DFT results

- Ge3Si3N8 (Pm), -0.8% biaxial strain in the (010) plane: GGA-PBEsol average volume per atom 11.3 A^3/atom
- hexagonal diamond Si (P63/mmc): PW91 theoretical VBM–CBM gap 0.47 eV; vs observed: band gap 1.2 eV (4-layer polytype, optical transmission)
- SnHfSiO6 (P2): GGA-PBE a-axis lattice constant 5.635 Å, lattice constant b 6.356 Å, c-axis length 5.741 Å, density ρ 3.811 g/cm³, nearest-neighbor distance averaged over all atoms 1.770 Å, ∠(a, c) of the conventional cell 116.8 degrees
- ordered In0.5Al0.5P0.5As0.5 (Pmm2), 1.5 GPa: GGA-PBE average volume per atom 24.3 A^3/atom
- TiO2 (P3121): GGA-PBE average volume per atom 20.2 A^3/atom; vs observed: TiO2 (P42/mnm): volume 10.41 Å³/atom (diffraction)
- Sr3HfTiO7 (I4mm), under biaxial strain of +2.4% in the (001) plane, other dimensions fixed: r²SCAN theoretical VBM–CBM gap 2.16 eV
- delta′-dititanium nitride (I4_1/amd), under biaxial strain of +2% in the (100) plane, other dimensions fixed: GGA-PBE density of states within about 0.2 eV of the Fermi energy 0.411 states/eV per atom
- Pb2ZrNbO6 (Pmm2): GGA-PBE average volume per atom 14.4 A^3/atom
- Cu3Au-type AuAg3: GGA-PBE density of states within about 0.2 eV of the Fermi energy 0.275 states/eV per atom, average electron speed at the Fermi level 10.48 10⁵ m/s, Voigt–Reuss–Hill shear modulus 28.17 GPa, Young's modulus E in the Hill approximation 77.43 GPa, elastic constant C11 123.8 GPa, elastic constant C12 91.83 GPa
- NaGaSTe (R3m): PET-MAD-S 1.6+D3(BJ) (machine-learned potential) minimum optical phonon frequency ω_min at the Γ point (imaginary modes negative) 58.64 cm⁻¹
- ZnO (F-43m): PET-OMat-S (machine-learned potential) (remark: without LO-TO splitting) highest Γ-point phonon frequency 362 cm⁻¹; vs observed: ZnO (P63mc): highest zone-centre phonon 551.7 cm⁻¹ (single crystal, 10 K, inelastic neutron scattering)
- WZrS3Se (P3m1): PBE+D3(BJ) density of states within about 0.4 eV of the Fermi energy 0.263 states/eV per atom
- Li3Bi (lithium bismuthide) (P6_3/mmc), [0001] axis strained uniaxially by -0.8%: GGA-PBE (remark: without LO-TO splitting) highest Γ-point phonon frequency 405 cm⁻¹
- tolbachite (copper(II) chloride) (C2/m): r2SCANh largest local spin magnetic moment μ_spin 0.594 μ_B; vs observed: ordered moment 0.5 μB (for Cu, at 2 K, by neutron diffraction, on a powder)
- ordered Hf0.5Ti0.5S2 (P-4m2): PET-OMat-S (machine-learned potential) (remark: without LO-TO splitting) highest Γ-point phonon frequency 383 cm⁻¹
- LiNiGa2 (Fm-3m), same cell size and shape as LiPtGa2: GGA-PBEsol (remark: without LO-TO splitting) highest Γ-point phonon frequency 362 cm⁻¹
- KNbO3 (potassium niobate) (C2/m): GGA-PBE density ρ 3.673 g/cm³, nearest-neighbor distance averaged over all atoms 2.104 Å, a-axis lattice constant 5.306 Å, lattice constant b 9.796 Å, c-axis length 6.350 Å, ∠(a, c) of the conventional cell 99.56 degrees; vs observed: KNbO3 (orthorhombic, Amm2): density 4.617 g/cm³
- In2GaAlO6 (P-6m2), +2% biaxial strain in the (11-20) plane, other dimensions held: rSCAN (remark: doubtful) orientationally averaged effective hole mass (harmonic average) 1.981 m0
- spinel cadmium chromium sulfide, biaxially strained by +0.5% in the (001) plane: PET-OMat-S (machine-learned potential) energy relative to the unstrained structure 0.203 meV atom⁻¹, mean in-plane normal stress in the tension-positive convention 0.359 GPa
- ErTiC4 (Pmmm): PET-OMat-S (machine-learned potential) minimum optical phonon frequency ω_min at the Γ point (imaginary modes negative) 83.66 cm⁻¹
- Ge2Si (Fm-3m), on the lattice of Pt2Si: GGA-PBE (remark: without LO-TO splitting) highest Γ-point phonon frequency 331 cm⁻¹
- Ge2Ga2O5 (P-3m1), 1.5 GPa: GW (G0W0@PBE) theoretical minimum vertical band gap 1.386 eV
- CsCl-type cobalt monosilicide (Pm-3m): RPBE net spin moment 0.33 Bohr magnetons per atom
- Sb2Se2Te, sheet, in-plane εxx = εyy = +1.5%: GGA-PBE minimum optical phonon frequency ω_min at the Γ point (imaginary modes negative) 42.28 cm⁻¹
- BaMg2Sb2 (Cmc2_1): GGA-PBEsol (remark: doubtful) density of states within about 0.2 eV of the Fermi energy 0.077 states/eV per atom
- Tl4O3, sheet, in-plane εxx = εyy = -2%: vdW-DF-cx electron affinity (EA) 3.35 eV
- ZrTiN (Cmmm), [010] axis strained uniaxially by +1%: GGA-PBE theoretical VBM–CBM gap 0.00 eV
- Sc2InBN4 (Cmmm): r2SCAN+rVV10 average volume per atom 10.7 A^3/atom
- ordered Si2.5Ge0.5P4 (Pm): PET-OMat-S (machine-learned potential) (remark: without LO-TO splitting) highest Γ-point phonon frequency 529 cm⁻¹
- Si2CGe (Cm): GGA-PBEsol density of states within about 0.4 eV of the Fermi energy 0.186 states/eV per atom
- FeO (Fm-3m), +1% biaxial strain in the (001) plane: LAK net spin moment 2.00 Bohr magnetons per atom
- CdSnS2 (P3m1), same cell size and shape as CdZnS2: GGA-PBE (remark: doubtful: the gap is so narrow that the bands may be crossed or inverted) theoretical VBM–CBM gap 0.11 eV